Simulation summary

| Crystal | Symmetry | System | Theory | Remark | Result | measured |
|---|---|---|---|---|---|---|
| PbSi5N8 | R-3m | (0001) plane strained biaxially by -0.75% | GFN1-xTB (tight binding) | - | volume per atom 9.6 Å3/atom | - |
| ordered Si0.5Ge0.3Sn0.2 | R3m | under biaxial strain of +1.5% in the (0001) plane, other dimensions fixed | PET-OMat-S (machine-learned potential) | - | strain-induced change in total energy 5.084 meV atom⁻¹; avg. in-plane stress (+ = tension) 2.168 GPa | - |
| YSc2AlN4 | P4/mmm | - | r2SCAN | - | harmonic mean of the directional hole effective masses 0.365 mₑ | - |
| VCrS4 | P-6m2 | at the lattice parameters of MoCrS4 | rVV10 | - | net spin moment 0.14 μB/atom | - |
| CoPd | R-3m | +1.5% biaxial strain in the (10-10) plane | PBEsol | - | strain perpendicular to the (10-10) plane -1.214 % | - |
| cubic barium zirconium oxide | Pm-3m | - | GW (G0W0 from PBEsol) | - | calculated direct band gap 4.998 eV | smallest direct gap 4.89 eV (cubic perovskite, UV-visible transmittance) |
| TaMn6Al3As3 | P-6m2 | - | LDA | doubtful: it includes the strain energy of another functional's geometry | E_f -0.18 eV/atom | - |
| ZrWNi | Imma | spins alternating (001) planes | PBE | - | volume per atom 16.5 Å3/atom | - |
| Zn4SiS6 | Cc | - | PW91 | doubtful: it includes the strain energy of another functional's geometry | E_f -0.70 eV/atom | - |
| KFe2Sb2 | I4/mmm | - | PBE | doubtful | mean density of states in a window of roughly ±0.2 eV centred on E_F 0.384 states/eV per atom | - |
| In2GaAsSb2 | P3m1 | at a pressure of 4.5 GPa | PBE | without LO-TO splitting | highest-frequency Γ mode without LO–TO splitting 223 cm-1 | - |
| CaTiO3 (calcium titanium trioxide) | P4mm | - | PET-OMAD-S (machine-learned potential) | doubtful: it relaxed to a cell whose proportions differ from the given one's by over 8% | volume per atom 11.7 Å3/atom | CaTiO3 (Pnma): volume 11.18 Å³/atom (diffraction) |
| PdNiSi2 | Pmn21 | - | r2SCAN | doubtful: it includes the strain energy of another functional's geometry | E_f -0.44 eV/atom | - |
| Zr3Si3N8 | R3 | (0001) plane strained biaxially by +2.4% | HSE06@PBE | - | calculated electronic band gap 3.78 eV | - |
| Ga3AsP2O12 | C2 | (001) plane strained biaxially by -0.8% | r2SCAN | - | conduction-band effective mass 0.57 mₑ | - |
| HfS2 (hafnium(IV) sulfide) | Fd-3m | (111) plane strained biaxially by -2% | PBE | - | conduction-band effective mass 0.29 mₑ | - |
| ordered Sn0.3Si0.7 | I-4m2 | under uniaxial strain of -1.5% in the [001] direction | r2SCAN | - | mean density of states in a window of roughly ±0.2 eV centred on E_F 0.124 states/eV per atom; strain-induced change in total energy 1.646 meV atom⁻¹; applied uniaxial stress (σ > 0 for tension) -1.423 GPa | - |
| Ge7C | P-43m | - | GFN1-xTB (tight binding) | - | mean density of states in a window of roughly ±0.2 eV centred on E_F 0.093 states/eV per atom; G_Hill 36.43 GPa; Young's modulus E in the Hill approximation 95.48 GPa; stiffness matrix element C11 125.4 GPa; stiffness matrix element C12 63.21 GPa; stiffness matrix element C44 40.52 GPa | - |
| Fe9Pt2Pd | P4/mmm | (100) plane strained biaxially by +3% | EAM (force field) | - | volume per atom 12.0 Å3/atom | - |
| ordered Si0.5Sn0.5 | P63/mmc | - | GFN1-xTB (tight binding) | - | volume per atom 19.0 Å3/atom | - |
| beta-stannous telluride | - | (0001) plane strained biaxially by +2.25% | PBE | - | strain-induced change in total energy 5.605 meV atom⁻¹; avg. in-plane stress (+ = tension) 1.287 GPa | - |
| ordered WSe1.5S0.5 | - | sheet, biaxially strained in plane by +1.2% | HSE06@PBE | - | calculated direct band gap 2.003 eV | - |
| zinc-blende manganese monoselenide | - | - | LDA | not the ground state | volume per atom 22.1 Å3/atom | volume 24.64 Å³/atom (diffraction) |
| Al8BC5 | R-3m | - | PBEsol | - | calculated electronic band gap 0.00 eV | - |
| CuScSn2O6 | Amm2 | - | SevenNet-0 (machine-learned potential) | - | wavenumber of the lowest-lying optical phonon at the Brillouin zone centre (negative if imaginary) -114.6 cm-1 | - |
| Ca4NiMoO8 | Cmmm | - | r2SCAN | - | maximum atom-resolved spin moment 1.660 μ_B | - |
| β-niobyl phosphate | Pnma | under uniaxial strain of +1% in the [100] direction | PBEsol | - | largest P–ligand distance in the first coordination shell 1.545 angstrom; average lateral strain -0.345 % | - |
| Ni3Pd | Fm-3m | - | PBE | - | net spin moment 0.57 μB/atom | Ni0.75Pd0.25 (alloy, Fm-3m): saturation moment per atom 0.59 μB |
| TiNbCo3Al3 | R-3m | - | MACE-MPA-0 (machine-learned potential) | - | volume per atom 13.6 Å3/atom | - |
| TiNiSi | F-43m | - | MACE-MPA-0+D3(BJ) (machine-learned potential) | - | E_f -0.74 eV/atom | - |
| SrZrO2Se | P4/mmm | - | PBEsol | - | K_0 109 GPa | - |
| Pb2HfSnO6 | I4mm | at a pressure of 4 GPa | AM05 | - | volume per atom 13.7 Å3/atom | - |